According to DFT (PBE), Ba2SnTiO6 (Amm2) has a lattice parameter a of 8.139 Å, a b of 5.885 Å, a c-axis length of 5.922 Å, a crystal density of 6.290 g/cm^3, an average nearest-neighbour interatomic distance of 2.145 Å and a shortest Sn–X distance (X any atom) of 2.082 Å.

At the DFT (PBEsol) level, LaAgO2 (R-3m) (+1% uniaxial strain along [0001]) shows a lattice parameter a of 3.783 Å, a c-axis length of 18.37 Å, a crystal density of 6.100 g/cm^3, an average nearest-neighbour interatomic distance of 2.123 Å, a minimum distance from La to its nearest neighbors of 2.418 Å and a distance from La to its farthest first-shell neighbor of 2.418 Å.

According to DFT (PBEsol), NiSi2 (Fm-3m) has a lattice parameter a of 5.400 Å, a crystal density of 4.846 g/cm^3 and an average nearest-neighbour interatomic distance of 2.338 Å. Experimentally, it has a = 5.406 Å (cubic Fm-3m, diffraction) and a density of 4.83 g/cm³.

According to rVV10, ReAg2Cl6 (R-3) (remark: not the ground state) has a lattice parameter a of 6.563 Å, a c-axis length of 16.89 Å, a crystal density of 4.859 g/cm^3 and an average nearest-neighbour interatomic distance of 2.435 Å. As measured, it has a = 6.573, c = 16.731 Å (293 K, diffraction).

According to r2SCAN meta-GGA, ZrSi2O6 (C222) (at 4.5 GPa) has a lattice parameter a of 5.106 Å, a b of 9.692 Å, a c-axis length of 5.933 Å, a crystal density of 2.753 g/cm^3, an average nearest-neighbour interatomic distance of 1.638 Å and a minimum distance from O to its nearest neighbors of 1.596 Å.

At the r2SCAN meta-GGA level, PbBiFeTiO6 (Imm2) (biaxially strained by +1% in the (001) plane) shows a lattice parameter a of 5.440 Å, a b of 5.451 Å, a c-axis length of 8.995 Å, a crystal density of 7.668 g/cm^3, an average nearest-neighbour interatomic distance of 1.986 Å and a minimum distance from Bi to its nearest neighbors of 2.278 Å.

At the DFT-LDA level, MnFe2 (P-3m1) (biaxially strained by -4.5% in the (0001) plane) shows a lattice parameter a of 2.293 Å, a c-axis length of 6.026 Å, a crystal density of 10.09 g/cm^3, an average nearest-neighbour interatomic distance of 2.293 Å, a minimum distance from Mn to its nearest neighbors of 2.293 Å and a distance from Mn to its farthest first-shell neighbor of 2.408 Å.

At the DFT (PBEsol) level, LaFeNi4 (P-6m2) (biaxially strained by +0.75% in the (0001) plane) shows a lattice parameter a of 5.006 Å, a c-axis length of 3.898 Å, a crystal density of 8.432 g/cm^3, an average nearest-neighbour interatomic distance of 2.503 Å, a minimum distance from Ni to its nearest neighbors of 2.424 Å and a distance from Ni to its farthest first-shell neighbor of 2.509 Å.

According to PBE+U, EuIr4C4 (P42/nmc) has a lattice parameter a of 5.092 Å and a c-axis length of 10.51 Å.

At the DFT (PBEsol) level, Ba2FeVO6 (Pmm2) (biaxially strained by -3% in the (100) plane) shows a lattice parameter a of 3.928 Å, a b of 7.803 Å, a c-axis length of 3.839 Å, a crystal density of 6.738 g/cm^3, an average nearest-neighbour interatomic distance of 2.044 Å and a minimum distance from V to its nearest neighbors of 1.799 Å.

At the DFT (PBEsol) level, ordered Ba0.5Sr0.5ZrO3 (Amm2) (+1.5% strain applied along the [010] axis) shows a lattice parameter a of 8.299 Å, a b of 5.972 Å, a c-axis length of 5.864 Å, a crystal density of 5.753 g/cm^3, an average nearest-neighbour interatomic distance of 2.212 Å and a minimum distance from Sr to its nearest neighbors of 2.702 Å.

According to PBE+U, Rb4Cu3CoF12 (Amm2) has a lattice parameter a of 4.164 Å, a b of 8.290 Å and a c-axis length of 16.68 Å.